Simulation summary

Formula; Space group; Functional; Remark; Result; experimental value
NaO8Ta3; P2_1/c; DFT (r2SCAN); -; "r2SCAN phonon thermal conductivity in the a direction at 300 K from Boltzmann transport theory 3.16 W/(m K); lattice thermal conductivity along the b axis at 300 K (BTE, r2SCAN) 4.96 W/(m K); c-axis phonon thermal conductivity κph at T = 300 K (Boltzmann transport equation, r²SCAN meta-GGA) 2.81 W/(m K); Λ at κ_cum/κL = 0.5 (r2SCAN phonon BTE, 300 K) 36.5 nm; r2SCAN-BTE orientationally averaged lattice thermal conductivity at 300 K in the isotopically pure limit 3.59 W/(m K); four-phonon contribution to the total scattering rate of heat-carrying phonons at 300 K (BTE, r2SCAN) 4.9 %"; -
BeCdGe2As4; I-4; DFT (r2SCAN); -; "r2SCAN phonon thermal conductivity in the a direction at 300 K from Boltzmann transport theory 15.25 W/(m K); lattice thermal conductivity along the b axis at 300 K (BTE, r2SCAN) 15.25 W/(m K); c-axis phonon thermal conductivity κph at T = 300 K (Boltzmann transport equation, r²SCAN meta-GGA) 12.08 W/(m K); Λ at κ_cum/κL = 0.5 (r2SCAN phonon BTE, 300 K) 282.6 nm; r2SCAN-BTE orientationally averaged lattice thermal conductivity at 300 K in the isotopically pure limit 14.74 W/(m K); four-phonon contribution to the total scattering rate of heat-carrying phonons at 300 K (BTE, r2SCAN) 9.8 %"; -
BeCu2S4Si; I-4; r2SCAN+rVV10; -; "r2SCAN phonon thermal conductivity in the a direction at 300 K from Boltzmann transport theory 8.50 W/(m K); lattice thermal conductivity along the b axis at 300 K (BTE, r2SCAN) 8.50 W/(m K); c-axis phonon thermal conductivity κph at T = 300 K (Boltzmann transport equation, r²SCAN meta-GGA) 8.45 W/(m K); Λ at κ_cum/κL = 0.5 (r2SCAN phonon BTE, 300 K) 229.5 nm; r2SCAN-BTE orientationally averaged lattice thermal conductivity at 300 K in the isotopically pure limit 8.53 W/(m K); Γ_4ph/Γ_total of heat-carrying phonons (r2SCAN+vdW, 300 K) 12 %"; -
ordered GaSb0.5P0.5; I-42d; DFT (r2SCAN); -; "r2SCAN phonon thermal conductivity in the a direction at 300 K from Boltzmann transport theory 29.30 W/(m K); lattice thermal conductivity along the b axis at 300 K (BTE, r2SCAN) 29.30 W/(m K); c-axis phonon thermal conductivity κph at T = 300 K (Boltzmann transport equation, r²SCAN meta-GGA) 25.79 W/(m K); Λ at κ_cum/κL = 0.5 (r2SCAN phonon BTE, 300 K) 295.6 nm; r2SCAN-BTE orientationally averaged lattice thermal conductivity at 300 K in the isotopically pure limit 29.30 W/(m K); four-phonon contribution to the total scattering rate of heat-carrying phonons at 300 K (BTE, r2SCAN) 12.6 %"; -
Ca2Mn3O8; C2/m; DFT (r2SCAN); without scattering by spins; "r2SCAN phonon thermal conductivity in the a direction at 300 K from Boltzmann transport theory 12.29 W/(m K); lattice thermal conductivity along the b axis at 300 K (BTE, r2SCAN) 16.76 W/(m K); c-axis phonon thermal conductivity κph at T = 300 K (Boltzmann transport equation, r²SCAN meta-GGA) 19.34 W/(m K); r2SCAN-BTE orientationally averaged lattice thermal conductivity at 300 K in the isotopically pure limit 16.15 W/(m K); r2SCAN-BTE phonon thermal conductivity at 300 K, maximised over all directions 19.45 W/(m K)"; -
LaN3Ta; P2_1/c; DFT (r2SCAN); -; "r2SCAN phonon thermal conductivity in the a direction at 300 K from Boltzmann transport theory 5.52 W/(m K); lattice thermal conductivity along the b axis at 300 K (BTE, r2SCAN) 4.65 W/(m K); c-axis phonon thermal conductivity κph at T = 300 K (Boltzmann transport equation, r²SCAN meta-GGA) 6.78 W/(m K); Λ at κ_cum/κL = 0.5 (r2SCAN phonon BTE, 300 K) 24.0 nm; r2SCAN-BTE orientationally averaged lattice thermal conductivity at 300 K in the isotopically pure limit 5.37 W/(m K); four-phonon contribution to the total scattering rate of heat-carrying phonons at 300 K (BTE, r2SCAN) 6.9 %"; -
Bi2SeTe2; R-3m; r2SCAN+rVV10; -; "r2SCAN phonon thermal conductivity in the a direction at 300 K from Boltzmann transport theory 2.45 W/(m K); lattice thermal conductivity along the b axis at 300 K (BTE, r2SCAN) 2.45 W/(m K); c-axis phonon thermal conductivity κph at T = 300 K (Boltzmann transport equation, r²SCAN meta-GGA) 0.72 W/(m K); Λ at κ_cum/κL = 0.5 (r2SCAN phonon BTE, 300 K) 40.1 nm; r2SCAN-BTE orientationally averaged lattice thermal conductivity at 300 K in the isotopically pure limit 1.88 W/(m K); four-phonon contribution to the total scattering rate of heat-carrying phonons at 300 K (BTE, r2SCAN) 8.0 %"; thermal conductivity 1.26 W/(m K) (in the basal plane, 300 K, less the electrons' part, lattice part), thermal conductivity 0.013 W/(cm K) (300 K, lattice part, n-type)
Y4Ga4O11; P1; DFT (r2SCAN); -; "r2SCAN phonon thermal conductivity in the a direction at 300 K from Boltzmann transport theory 3.07 W/(m K); lattice thermal conductivity along the b axis at 300 K (BTE, r2SCAN) 2.90 W/(m K); c-axis phonon thermal conductivity κph at T = 300 K (Boltzmann transport equation, r²SCAN meta-GGA) 3.35 W/(m K); Λ at κ_cum/κL = 0.5 (r2SCAN phonon BTE, 300 K) 24.5 nm; r2SCAN-BTE orientationally averaged lattice thermal conductivity at 300 K in the isotopically pure limit 3.12 W/(m K); four-phonon contribution to the total scattering rate of heat-carrying phonons at 300 K (BTE, r2SCAN) 8.0 %"; -
Ba2Ag2Te3; C2/m; r2SCAN+rVV10; -; "r2SCAN phonon thermal conductivity in the a direction at 300 K from Boltzmann transport theory 0.49 W/(m K); lattice thermal conductivity along the b axis at 300 K (BTE, r2SCAN) 0.57 W/(m K); c-axis phonon thermal conductivity κph at T = 300 K (Boltzmann transport equation, r²SCAN meta-GGA) 0.50 W/(m K); Λ at κ_cum/κL = 0.5 (r2SCAN phonon BTE, 300 K) 20.4 nm; r2SCAN-BTE orientationally averaged lattice thermal conductivity at 300 K in the isotopically pure limit 0.51 W/(m K); four-phonon contribution to the total scattering rate of heat-carrying phonons at 300 K (BTE, r2SCAN) 23.3 %"; -
O7Sr3Zr2; Cmc2_1; DFT (r2SCAN); -; "r2SCAN phonon thermal conductivity in the a direction at 300 K from Boltzmann transport theory 2.12 W/(m K); lattice thermal conductivity along the b axis at 300 K (BTE, r2SCAN) 2.32 W/(m K); c-axis phonon thermal conductivity κph at T = 300 K (Boltzmann transport equation, r²SCAN meta-GGA) 2.41 W/(m K); Λ at κ_cum/κL = 0.5 (r2SCAN phonon BTE, 300 K) 27.2 nm; r2SCAN-BTE orientationally averaged lattice thermal conductivity at 300 K in the isotopically pure limit 2.29 W/(m K); four-phonon contribution to the total scattering rate of heat-carrying phonons at 300 K (BTE, r2SCAN) 10.0 %"; -
indium monotelluride; P6_3/mmc; r2SCAN+rVV10; -; "r2SCAN phonon thermal conductivity in the a direction at 300 K from Boltzmann transport theory 7.66 W/(m K); lattice thermal conductivity along the b axis at 300 K (BTE, r2SCAN) 7.66 W/(m K); c-axis phonon thermal conductivity κph at T = 300 K (Boltzmann transport equation, r²SCAN meta-GGA) 1.32 W/(m K); Λ at κ_cum/κL = 0.5 (r2SCAN phonon BTE, 300 K) 103.4 nm; r2SCAN-BTE orientationally averaged lattice thermal conductivity at 300 K in the isotopically pure limit 5.63 W/(m K); four-phonon contribution to the total scattering rate of heat-carrying phonons at 300 K (BTE, r2SCAN) 18.5 %"; InTe (I4/mcm): thermal conductivity 1 W/(m K) (300 K), thermal conductivity 1.2 W/(m K) (single crystal, along c, 300 K, less the electrons' part, PPMS thermal transport option)
O5SrTi2; C2; DFT (r2SCAN); -; "r2SCAN phonon thermal conductivity in the a direction at 300 K from Boltzmann transport theory 1.54 W/(m K); lattice thermal conductivity along the b axis at 300 K (BTE, r2SCAN) 2.55 W/(m K); c-axis phonon thermal conductivity κph at T = 300 K (Boltzmann transport equation, r²SCAN meta-GGA) 1.72 W/(m K); Λ at κ_cum/κL = 0.5 (r2SCAN phonon BTE, 300 K) 1.8 nm; r2SCAN-BTE orientationally averaged lattice thermal conductivity at 300 K in the isotopically pure limit 1.93 W/(m K); four-phonon contribution to the total scattering rate of heat-carrying phonons at 300 K (BTE, r2SCAN) 16.6 %"; -
strontium zirconium selenide; Pnma; DFT (r2SCAN); -; "r2SCAN phonon thermal conductivity in the a direction at 300 K from Boltzmann transport theory 0.97 W/(m K); lattice thermal conductivity along the b axis at 300 K (BTE, r2SCAN) 2.47 W/(m K); c-axis phonon thermal conductivity κph at T = 300 K (Boltzmann transport equation, r²SCAN meta-GGA) 0.84 W/(m K); Λ at κ_cum/κL = 0.5 (r2SCAN phonon BTE, 300 K) 7.8 nm; r2SCAN-BTE orientationally averaged lattice thermal conductivity at 300 K in the isotopically pure limit 1.44 W/(m K); four-phonon contribution to the total scattering rate of heat-carrying phonons at 300 K (BTE, r2SCAN) 10.8 %"; -
BeBiPSi; Cc; DFT (r2SCAN); -; "r2SCAN phonon thermal conductivity in the a direction at 300 K from Boltzmann transport theory 34.48 W/(m K); lattice thermal conductivity along the b axis at 300 K (BTE, r2SCAN) 33.00 W/(m K); c-axis phonon thermal conductivity κph at T = 300 K (Boltzmann transport equation, r²SCAN meta-GGA) 33.32 W/(m K); Λ at κ_cum/κL = 0.5 (r2SCAN phonon BTE, 300 K) 743.6 nm; r2SCAN-BTE orientationally averaged lattice thermal conductivity at 300 K in the isotopically pure limit 33.90 W/(m K); four-phonon contribution to the total scattering rate of heat-carrying phonons at 300 K (BTE, r2SCAN) 6.7 %"; -
Ba8BrP5; I-4; r2SCAN+rVV10; -; "r2SCAN phonon thermal conductivity in the a direction at 300 K from Boltzmann transport theory 1.20 W/(m K); lattice thermal conductivity along the b axis at 300 K (BTE, r2SCAN) 1.20 W/(m K); c-axis phonon thermal conductivity κph at T = 300 K (Boltzmann transport equation, r²SCAN meta-GGA) 1.23 W/(m K); Λ at κ_cum/κL = 0.5 (r2SCAN phonon BTE, 300 K) 24.4 nm; r2SCAN-BTE orientationally averaged lattice thermal conductivity at 300 K in the isotopically pure limit 1.21 W/(m K); four-phonon contribution to the total scattering rate of heat-carrying phonons at 300 K (BTE, r2SCAN) 8.9 %"; -
Ag2CdS3SeSi; Cm; DFT (r2SCAN); -; "r2SCAN phonon thermal conductivity in the a direction at 300 K from Boltzmann transport theory 0.58 W/(m K); lattice thermal conductivity along the b axis at 300 K (BTE, r2SCAN) 0.57 W/(m K); c-axis phonon thermal conductivity κph at T = 300 K (Boltzmann transport equation, r²SCAN meta-GGA) 0.50 W/(m K); Λ at κ_cum/κL = 0.5 (r2SCAN phonon BTE, 300 K) 12.9 nm; r2SCAN-BTE orientationally averaged lattice thermal conductivity at 300 K in the isotopically pure limit 0.54 W/(m K); four-phonon contribution to the total scattering rate of heat-carrying phonons at 300 K (BTE, r2SCAN) 28.4 %"; -
sodium yttrium orthosilicate; Pnma; DFT (r2SCAN); -; "r2SCAN phonon thermal conductivity in the a direction at 300 K from Boltzmann transport theory 4.54 W/(m K); lattice thermal conductivity along the b axis at 300 K (BTE, r2SCAN) 6.41 W/(m K); c-axis phonon thermal conductivity κph at T = 300 K (Boltzmann transport equation, r²SCAN meta-GGA) 5.49 W/(m K); Λ at κ_cum/κL = 0.5 (r2SCAN phonon BTE, 300 K) 27.0 nm; r2SCAN-BTE orientationally averaged lattice thermal conductivity at 300 K in the isotopically pure limit 5.51 W/(m K); four-phonon contribution to the total scattering rate of heat-carrying phonons at 300 K (BTE, r2SCAN) 6.0 %"; -
O6PbSnTe; P-31c; DFT (r2SCAN); -; "r2SCAN phonon thermal conductivity in the a direction at 300 K from Boltzmann transport theory 4.76 W/(m K); lattice thermal conductivity along the b axis at 300 K (BTE, r2SCAN) 4.76 W/(m K); c-axis phonon thermal conductivity κph at T = 300 K (Boltzmann transport equation, r²SCAN meta-GGA) 2.12 W/(m K); Λ at κ_cum/κL = 0.5 (r2SCAN phonon BTE, 300 K) 10.9 nm; r2SCAN-BTE orientationally averaged lattice thermal conductivity at 300 K in the isotopically pure limit 3.92 W/(m K); four-phonon contribution to the total scattering rate of heat-carrying phonons at 300 K (BTE, r2SCAN) 11.8 %"; -
O6Pd3Sr; Cmmm; DFT (r2SCAN); without scattering by electrons; "r2SCAN phonon thermal conductivity in the a direction at 300 K from Boltzmann transport theory 35.57 W/(m K); lattice thermal conductivity along the b axis at 300 K (BTE, r2SCAN) 33.54 W/(m K); c-axis phonon thermal conductivity κph at T = 300 K (Boltzmann transport equation, r²SCAN meta-GGA) 36.87 W/(m K); r2SCAN-BTE orientationally averaged lattice thermal conductivity at 300 K in the isotopically pure limit 36.68 W/(m K); r2SCAN-BTE phonon thermal conductivity at 300 K, maximised over all directions 36.87 W/(m K)"; -
ordered Ga0.75Al0.25N; Pm; DFT (r2SCAN); -; "r2SCAN phonon thermal conductivity in the a direction at 300 K from Boltzmann transport theory 126.68 W/(m K); lattice thermal conductivity along the b axis at 300 K (BTE, r2SCAN) 164.84 W/(m K); c-axis phonon thermal conductivity κph at T = 300 K (Boltzmann transport equation, r²SCAN meta-GGA) 132.38 W/(m K); Λ at κ_cum/κL = 0.5 (r2SCAN phonon BTE, 300 K) 610.5 nm; r2SCAN-BTE orientationally averaged lattice thermal conductivity at 300 K in the isotopically pure limit 152.29 W/(m K); four-phonon contribution to the total scattering rate of heat-carrying phonons at 300 K (BTE, r2SCAN) 2.7 %"; -
BLiMgN2; I-4m2; DFT (r2SCAN); -; "r2SCAN phonon thermal conductivity in the a direction at 300 K from Boltzmann transport theory 36.85 W/(m K); lattice thermal conductivity along the b axis at 300 K (BTE, r2SCAN) 36.85 W/(m K); c-axis phonon thermal conductivity κph at T = 300 K (Boltzmann transport equation, r²SCAN meta-GGA) 28.22 W/(m K); Λ at κ_cum/κL = 0.5 (r2SCAN phonon BTE, 300 K) 81.4 nm; r2SCAN-BTE orientationally averaged lattice thermal conductivity at 300 K in the isotopically pure limit 34.97 W/(m K); four-phonon contribution to the total scattering rate of heat-carrying phonons at 300 K (BTE, r2SCAN) 12.0 %"; -
stannite-type CuInSe4Zn2; -; r2SCAN+rVV10; -; "r2SCAN phonon thermal conductivity in the a direction at 300 K from Boltzmann transport theory 8.66 W/(m K); lattice thermal conductivity along the b axis at 300 K (BTE, r2SCAN) 8.66 W/(m K); c-axis phonon thermal conductivity κph at T = 300 K (Boltzmann transport equation, r²SCAN meta-GGA) 8.64 W/(m K); Λ at κ_cum/κL = 0.5 (r2SCAN phonon BTE, 300 K) 128.2 nm; r2SCAN-BTE orientationally averaged lattice thermal conductivity at 300 K in the isotopically pure limit 8.77 W/(m K); four-phonon contribution to the total scattering rate of heat-carrying phonons at 300 K (BTE, r2SCAN) 16.4 %"; -
Bi4O11Ta2; P-1; DFT (r2SCAN); -; "r2SCAN phonon thermal conductivity in the a direction at 300 K from Boltzmann transport theory 1.47 W/(m K); lattice thermal conductivity along the b axis at 300 K (BTE, r2SCAN) 1.92 W/(m K); c-axis phonon thermal conductivity κph at T = 300 K (Boltzmann transport equation, r²SCAN meta-GGA) 1.30 W/(m K); Λ at κ_cum/κL = 0.5 (r2SCAN phonon BTE, 300 K) 11.8 nm; r2SCAN-BTE orientationally averaged lattice thermal conductivity at 300 K in the isotopically pure limit 1.56 W/(m K); four-phonon contribution to the total scattering rate of heat-carrying phonons at 300 K (BTE, r2SCAN) 14.5 %"; -
Sr2Ca2Sb2O; I4/mmm; r2SCAN+rVV10; -; "r2SCAN phonon thermal conductivity in the a direction at 300 K from Boltzmann transport theory 5.77 W/(m K); lattice thermal conductivity along the b axis at 300 K (BTE, r2SCAN) 5.77 W/(m K); c-axis phonon thermal conductivity κph at T = 300 K (Boltzmann transport equation, r²SCAN meta-GGA) 2.05 W/(m K); Λ at κ_cum/κL = 0.5 (r2SCAN phonon BTE, 300 K) 27.4 nm; r2SCAN-BTE orientationally averaged lattice thermal conductivity at 300 K in the isotopically pure limit 4.57 W/(m K); four-phonon contribution to the total scattering rate of heat-carrying phonons at 300 K (BTE, r2SCAN) 16.3 %"; -
Hf2N2Se; P-3m1; DFT (r2SCAN); -; "r2SCAN phonon thermal conductivity in the a direction at 300 K from Boltzmann transport theory 18.90 W/(m K); lattice thermal conductivity along the b axis at 300 K (BTE, r2SCAN) 18.90 W/(m K); c-axis phonon thermal conductivity κph at T = 300 K (Boltzmann transport equation, r²SCAN meta-GGA) 7.74 W/(m K); Λ at κ_cum/κL = 0.5 (r2SCAN phonon BTE, 300 K) 34.7 nm; r2SCAN-BTE orientationally averaged lattice thermal conductivity at 300 K in the isotopically pure limit 16.56 W/(m K); four-phonon contribution to the total scattering rate of heat-carrying phonons at 300 K (BTE, r2SCAN) 10.8 %"; -
B6CdO18Sr6Zr; R-3; DFT (r2SCAN); -; "r2SCAN phonon thermal conductivity in the a direction at 300 K from Boltzmann transport theory 1.38 W/(m K); lattice thermal conductivity along the b axis at 300 K (BTE, r2SCAN) 1.38 W/(m K); c-axis phonon thermal conductivity κph at T = 300 K (Boltzmann transport equation, r²SCAN meta-GGA) 1.62 W/(m K); Λ at κ_cum/κL = 0.5 (r2SCAN phonon BTE, 300 K) 15.7 nm; r2SCAN-BTE orientationally averaged lattice thermal conductivity at 300 K in the isotopically pure limit 1.47 W/(m K); four-phonon contribution to the total scattering rate of heat-carrying phonons at 300 K (BTE, r2SCAN) 10.7 %"; -
AgCuGaInTe4; I-4; DFT (r2SCAN); -; "r2SCAN phonon thermal conductivity in the a direction at 300 K from Boltzmann transport theory 3.67 W/(m K); lattice thermal conductivity along the b axis at 300 K (BTE, r2SCAN) 3.67 W/(m K); c-axis phonon thermal conductivity κph at T = 300 K (Boltzmann transport equation, r²SCAN meta-GGA) 3.44 W/(m K); Λ at κ_cum/κL = 0.5 (r2SCAN phonon BTE, 300 K) 124.0 nm; r2SCAN-BTE orientationally averaged lattice thermal conductivity at 300 K in the isotopically pure limit 3.61 W/(m K); four-phonon contribution to the total scattering rate of heat-carrying phonons at 300 K (BTE, r2SCAN) 19.5 %"; -
zinc antimonate; P4_2/mnm; DFT (r2SCAN); -; "r2SCAN phonon thermal conductivity in the a direction at 300 K from Boltzmann transport theory 18.87 W/(m K); lattice thermal conductivity along the b axis at 300 K (BTE, r2SCAN) 18.87 W/(m K); c-axis phonon thermal conductivity κph at T = 300 K (Boltzmann transport equation, r²SCAN meta-GGA) 19.97 W/(m K); Λ at κ_cum/κL = 0.5 (r2SCAN phonon BTE, 300 K) 69.8 nm; r2SCAN-BTE orientationally averaged lattice thermal conductivity at 300 K in the isotopically pure limit 19.73 W/(m K); four-phonon contribution to the total scattering rate of heat-carrying phonons at 300 K (BTE, r2SCAN) 5.9 %"; -
AsSSn; P-1; r2SCAN+rVV10; -; "r2SCAN phonon thermal conductivity in the a direction at 300 K from Boltzmann transport theory 2.59 W/(m K); lattice thermal conductivity along the b axis at 300 K (BTE, r2SCAN) 6.26 W/(m K); c-axis phonon thermal conductivity κph at T = 300 K (Boltzmann transport equation, r²SCAN meta-GGA) 2.23 W/(m K); Λ at κ_cum/κL = 0.5 (r2SCAN phonon BTE, 300 K) 21.1 nm; r2SCAN-BTE orientationally averaged lattice thermal conductivity at 300 K in the isotopically pure limit 3.37 W/(m K); four-phonon contribution to the total scattering rate of heat-carrying phonons at 300 K (BTE, r2SCAN) 14.5 %"; -
ScAl3N4; Cm; DFT (r2SCAN); -; "r2SCAN phonon thermal conductivity in the a direction at 300 K from Boltzmann transport theory 75.87 W/(m K); lattice thermal conductivity along the b axis at 300 K (BTE, r2SCAN) 107.60 W/(m K); c-axis phonon thermal conductivity κph at T = 300 K (Boltzmann transport equation, r²SCAN meta-GGA) 73.01 W/(m K); Λ at κ_cum/κL = 0.5 (r2SCAN phonon BTE, 300 K) 127.9 nm; r2SCAN-BTE orientationally averaged lattice thermal conductivity at 300 K in the isotopically pure limit 84.69 W/(m K); four-phonon contribution to the total scattering rate of heat-carrying phonons at 300 K (BTE, r2SCAN) 2.0 %"; -
orthorhombic zinc germanium nitride; -; DFT (r2SCAN); -; "r2SCAN phonon thermal conductivity in the a direction at 300 K from Boltzmann transport theory 61.97 W/(m K); lattice thermal conductivity along the b axis at 300 K (BTE, r2SCAN) 63.68 W/(m K); c-axis phonon thermal conductivity κph at T = 300 K (Boltzmann transport equation, r²SCAN meta-GGA) 66.30 W/(m K); Λ at κ_cum/κL = 0.5 (r2SCAN phonon BTE, 300 K) 464.1 nm; r2SCAN-BTE orientationally averaged lattice thermal conductivity at 300 K in the isotopically pure limit 69.09 W/(m K); four-phonon contribution to the total scattering rate of heat-carrying phonons at 300 K (BTE, r2SCAN) 3.7 %"; -
Ag2CdSiTe4; I-4; r2SCAN+rVV10; -; "r2SCAN phonon thermal conductivity in the a direction at 300 K from Boltzmann transport theory 0.83 W/(m K); lattice thermal conductivity along the b axis at 300 K (BTE, r2SCAN) 0.83 W/(m K); c-axis phonon thermal conductivity κph at T = 300 K (Boltzmann transport equation, r²SCAN meta-GGA) 0.73 W/(m K); Λ at κ_cum/κL = 0.5 (r2SCAN phonon BTE, 300 K) 34.6 nm; r2SCAN-BTE orientationally averaged lattice thermal conductivity at 300 K in the isotopically pure limit 0.81 W/(m K); four-phonon contribution to the total scattering rate of heat-carrying phonons at 300 K (BTE, r2SCAN) 30.5 %"; -